DFT results

ordered RbTl₂Ta₀.₅Nb₀.₅Se₄ in P4̄2m by DFT (r2SCAN) (remark: doubtful: the cell and its end members may not have kept one structure) -> mixing energy relative to RbTl₂NbSe₄ and RbTl₂TaSe₄ in the I4̄2m structure 0.034 meV atom⁻¹
TaVGe in P-62m, Cr substituting for V, 1 in 9 by DFT (r2SCAN) -> energy of substitution 0.68 eV
ordered Zr₂Se₀.₇₅S₀.₂₅ in Imm2 by PET-OMAD-S (machine-learned potential) -> E_f -1.00 eV per atom
Zn₂IrSr in P6₃/mmc by hybrid DFT (HSE06) -> electronic DOS in a window of about ±0.4 eV centered on the Fermi energy 0.439 states/eV per atom
Pb4S2SeTe in R-3m by DFT-PBEsol -> lowest zone-center optical phonon frequency (negative if imaginary) 36.65 cm-1
MoSTe in Pnma, P replacing S (P(S)), 1 in 8 by DFT (LDA) (remark: doubtful) -> computed widest DOS gap near the Fermi level EF 0.400 eV
rhombohedral AlLaO₃, W replacing La (W(La)), 1 in 8 by DFT-PBEsol -> computed widest DOS gap near the Fermi level EF 2.444 eV, computed highest occupied to lowest unoccupied eigenvalue gap 1.369 eV; vs lab value: undoped AlLaO3 (perovskite, R-3c): band gap 5.6 eV
GaIr₃La₂ in R3̄m, neutral La vacancy (V(La)), 24-atom cell by DFT (r2SCAN) -> average outward breathing displacement of the defect's nearest neighbours -0.060 Å, maximum host-atom displacement 0.805 Å
TaNaBr₆ in C2/m, freestanding sheet, 1 layer by HISS+SOC -> computed band gap Eg 3.34 eV
Hf2ZrNbS8 in Pm by DFT (r2SCAN) -> electronic DOS in a window of about ±0.4 eV centered on the Fermi energy 0.308 states/eV per atom
ordered Ba₀.₂₅Sr₀.₇₅CdSbBr in Pm by PET-MAD-S 1.6 (machine-learned potential) -> E_f -1.37 eV per atom
Rh₂WMg in P4/mmm, Ta replacing W (Ta(W)), 1 in 8 by N12 -> electronic DOS in a window of about ±0.4 eV centered on the Fermi energy 0.599 states/eV per atom
Sn₃PtIr₂La₃ in P6̄2m by DFT (r2SCAN) -> a-axis lattice constant 7.573 Å, cell length c 4.218 Å, mass per unit volume 10.72 g/cm3, nearest-neighbor distance averaged over all atoms 2.938 Å, shortest interatomic distance 2.842 Å
Al₄Ni₃Ru in P4/mmm, (110) face, 6.2 Å film by DFT-PBEsol -> E_vac − EF 4.82 eV
AlRhIrMg in F4̄3m, (110) face, 10.7 Å film by hybrid DFT (HSE06) -> computed band gap Eg 0.00 eV
Ga₃MgCa₄ in P4/mmm, Hg replacing Ga (Hg(Ga)) (site 1 of 3), 1 in 12 by hybrid DFT (HSE06) -> energy of substitution -0.27 eV
La3Au2Si4 in C2/m by optB88-vdW -> electronic DOS in a window of about ±0.2 eV centered on the Fermi energy 0.509 states/eV per atom
Li3Lu3Se5S in Cm by DFT (r2SCAN) -> average volume per atom 21.7 A^3/atom
Al₈Ni₄Pt₂IrCu in C2/m by DFT-PBEsol -> average volume per atom 12.8 A^3/atom
YScTa2Ir4Sb4 in Pm by DFT-PBEsol -> E_f -0.76 eV per atom
HfGe₄SiN₈ in R3m, O replacing N (O(N)) (next to 1 Si), 1 in 32 by r2SCAN+D3(BJ)-ATM -> energy of substitution -1.93 eV
ordered Mg₀.₂Cd₀.₈S in I4̄m2 by DFT (r2SCAN) -> harmonic average of the effective mass of holes over crystal directions 0.467 mₑ
MnSb₂O₆ in P3̄1m by AM05 -> maximum local spin moment 4.232 μB; vs lab value: MnSb2O6 (trigonal chiral P321): ordered moment 4.6 μB (for Mn, 2.6 K, neutron powder diffraction)
ordered Sc₃Hf₀.₅Ti₁.₅N₄ in Cm by hybrid DFT (HSE06) -> computed band gap Eg 0.00 eV
HgTeCl in P1̄, freestanding sheet, 3 layers by DFT (LDA) -> VBM depth below vacuum 5.56 eV
CrNaK₂H₆ in Fm3̄m, (110) face, 11.4 Å film by GAM -> VBM depth below vacuum 4.24 eV
Li₂SiS₃ in Cc by DFT (r2SCAN) -> average volume per atom 19.4 A^3/atom
Ni₅Fe₂Cr in I4/mmm by DFT (r2SCAN) (remark: doubtful: it relaxed to a cell whose proportions differ from the given one's by over 8%) -> magnetization M 1.66 μ_B/atom
AuNb₈ in I4/mmm, (110) face, 6.8 Å film by HISS -> E_vac − EF 4.54 eV
L21 InAu₂Dy, (110) face, 4.9 Å film by PBEsol+SOC -> E_vac − EF 3.63 eV
Ga₂NiCa in Cmcm, (001) face, 10.3 Å film by DFT (r2SCAN) -> nearest-neighbor distance averaged over all atoms 2.495 Å, slab thickness between the outermost nuclei 9.267 Å, shortest interatomic distance 2.368 Å
NiHf₂Si₂ in P4/mbm by DFT (r2SCAN) -> stiffness matrix element C33 275.5 GPa, stiffness matrix element C44 137.6 GPa, ν_VRH 0.249, longitudinal wave velocity of the polycrystalline aggregate 5.500 km s⁻¹, shear sound speed (polycrystalline) 3.180 km s⁻¹, θD^el 421.3 K